Calculated properties

Zr3Co4Zn (R-3m, No. 166)
functional: DFT-PBEsol
net moment: 0.25 μB per atom

zinc telluride
functional: GLLB-SC
calculated band gap: 1.96 eV
experiment: band gap 2.39 eV (2 K)

BaIr2BAs (I4mm, No. 107)
functional: r2SCAN-L
density of states within about 0.2 eV of the Fermi level: 0.301 states/eV per atom

Cs2KRbPt2C4 (Cm), -3% biaxial strain in the (010) plane
functional: DFT-PBEsol
remark: without LO-TO splitting
top optical phonon: 1920 cm⁻¹

VIr5 (P4/mmm, No. 123)
functional: WC
density of states within about 0.2 eV of the Fermi level: 0.886 states/eV per atom

AlRhF6 (R-3, No. 148)
functional: DFT-PBEsol
mean electron mass: 4.60 electron masses

La5ScRh2Zn4 (I4mm)
functional: WC
remark: doubtful: it includes the strain energy of another functional's geometry
energy of formation: -0.33 eV per atom

VNi2Al (Fm-3m, No. 225)
functional: LAK
volume: 12.3 Å³ per atom